DFT results

With r2SCAN meta-GGA, we obtain for Zr4RuRh (P4/mmm, no. 123) an atomic volume of 19.1 A^3/atom.
With HISS, we obtain for MnAl2HfO6 (R3) (remark: not the ground state) an atomic volume of 9.8 A^3/atom.
Calculations on ScInO3 (Pmn21, no. 31) with optB86b-vdW (remark: doubtful: it includes the strain energy of another functional's geometry) yield a formation energy of -2.59 eV per atom.
With DFT (PBEsol), we obtain for Pd3Al2Sn3 (R-3m, no. 166) (constrained to the Pd3In2Sn3 lattice) an electronic DOS in a window of about ±0.2 eV centered on the Fermi energy of 0.390 states/eV per atom.
With MGGAC, we obtain for KLuTe4 (P4/nbm, no. 125) a calculated smallest direct gap of 1.514 eV.
With rev-vdW-DF2, we obtain for TlNbOBr4 (C2) a CBM effective mass of 0.84 m0.
With PBEsol+D3(BJ), we obtain for C6H4N2O (P21/c, no. 14) a calculated smallest direct gap of 2.536 eV.
Calculations on Ag2CuAl3 (P3m1, no. 156) with AM05 (remark: doubtful) yield an electronic DOS in a window of about ±0.2 eV centered on the Fermi energy of 0.251 states/eV per atom.
Calculations on C11H15CuCl2N2O2 (P1) with r2SCAN+D3(BJ)-ATM yield a hole conductivity effective mass (directional harmonic mean) of 3.494 m0.
As measured, GaTe0.5Se0.5 (alloy, monoclinic, C2/m) has a band gap of 1.8 eV (nanostructure, photoluminescence). Calculations on Ga2TeSe (Ima2) (-1.5% biaxial strain in the (001) plane) with r2SCAN meta-GGA yield a calculated smallest direct gap of 0.361 eV.
Calculations on SrTiPb2O6 (F-43m, no. 216) with EV93 (remark: doubtful) yield a hole conductivity effective mass (directional harmonic mean) of 1.448 m0.
With r2SCAN meta-GGA, we obtain for MgCd3 (Pmmn, no. 59) (constrained to the MgAg3 lattice) a mean nearest-neighbour distance of 2.886 Å and an average Cd-site bond length (12 nearest neighbors) of 2.910 Å.
Calculations on Cd6STe5 (P3m1, no. 156) with PET-MAD-S 1.6 (machine-learned potential) yield a modulus of rigidity (Hill average) of 9.70 GPa, a Young's modulus (Voigt–Reuss–Hill average) of 26.89 GPa, an elastic modulus C11 of 51.90 GPa, an elastic modulus C12 of 33.54 GPa, an elastic modulus C13 of 29.88 GPa and an elastic modulus C33 of 66.12 GPa.
With MACE-MPA-0 (machine-learned potential), we obtain for CrPt9Au2 (P4/mmm) a modulus of rigidity (Hill average) of 60.24 GPa, a Young's modulus (Voigt–Reuss–Hill average) of 165.5 GPa, an elastic modulus C11 of 273.5 GPa, an elastic modulus C12 of 193.4 GPa, an elastic modulus C13 of 188.3 GPa and an elastic modulus C33 of 279.0 GPa.
With SevenNet-l3i5 (machine-learned potential), we obtain for Zr4Ti2BSb2 (Amm2) (+2% biaxial strain in the (100) plane, other dimensions held) a total energy per atom referenced to zero strain of 10.84 meV/atom and a mean in-plane stress σ∥ (positive = tensile) of 4.320 GPa.
Calculations on HfCrN (P4/nmm, no. 129) (uniaxial [001] strain of -1%) with rev-vdW-DF2 yield an electronic DOS in a window of about ±0.2 eV centered on the Fermi energy of 0.542 states/eV per atom.
Calculations on MgCdC2N4 (R-3m, no. 166) with DFT (PBEsol) yield a calculated Eg of 2.89 eV.
When SiO2 (amorphous) is measured, the electron mass is 0.5 m_e (film, tunnelling effective mass, thermally grown thin oxide, Fowler-Nordheim tunnelling). With N12, we obtain for coesite (SiO2) (C2/c) a CBM effective mass of 0.51 m0.
Calculations on K2NiF4-type Ca2GeO4 (I4/mmm) (+0.75% biaxial strain in the (001) plane) with revTPSS yield a calculated smallest direct gap of 3.756 eV.
Calculations on KCaClBr2 (Cmcm) with DFT-LDA yield an atomic volume of 27.8 A^3/atom.
Calculations on ScGeNO2 (I212121) (on the lattice of ScHfNO2) with DFT (PBEsol) yield a hole conductivity effective mass (directional harmonic mean) of 1.321 m0.
With DFT (PBEsol), we obtain for Nb2Ni3 (I4/mmm, no. 139) an electronic DOS in a window of about ±0.2 eV centered on the Fermi energy of 1.196 states/eV per atom.
Calculations on Cr2AlInSe6 (Cm, no. 8) (spin-polarized, FM) with r2SCAN meta-GGA yield a net magnetization of 0.60 μB/atom.
With r2SCAN meta-GGA, we obtain for BaIrPtO6 (P312) a lattice parameter a of 5.287 Å, a unit-cell edge length c of 5.731 Å, a volumetric mass density of 7.428 g/cm³ and a mean nearest-neighbour distance of 2.040 Å.
With DFT-LDA, we obtain for InGaAl5Sb7 (R3m, no. 160) (remark: doubtful: the gap is so narrow that the bands may be inverted) a hole conductivity effective mass (directional harmonic mean) of 0.144 m0.
With HSE06+D3, we obtain for LiGaSe2 (Ibam, no. 72) a CBM effective mass of 0.45 m0.
Calculations on Ga6SbN2As5 (Cm, no. 8) with DFT (PBEsol) yield an atomic volume of 19.6 A^3/atom.
Calculations on Mn3Al (P63/mmc, no. 194) (constrained to the Mn3Ga lattice) with HSE06 hybrid DFT yield a calculated Eg of 0.00 eV.
As measured, MnCoGe (hexagonal Ni2In-type, P63/mmc) has an ordered moment of 2.4 μB (for Mn, NMR). With HISS, we obtain for MnCoGe (P63/mmc, no. 194) (uniaxial [11-20] strain of -1.5%) an electronic DOS in a window of about ±0.2 eV centered on the Fermi energy of 0.208 states/eV per atom, a spin polarization around the Fermi energy of -4.39 % and a maximum spin magnetic moment on a single atom of 3.884 μ_B.
Calculations on PbSiP2 (I-42d, no. 122) with r2SCAN+SOC yield an electronic DOS in a window of about ±0.2 eV centered on the Fermi energy of 0.024 states/eV per atom.
Calculations on Ru2CoPt4Ag (P4/mmm) with HSE06 hybrid DFT (remark: doubtful) yield a formation energy of -0.05 eV per atom.
With r2SCAN+SOC, we obtain for chalcopyrite ZnSnSb2 an atomic volume of 31.6 A^3/atom.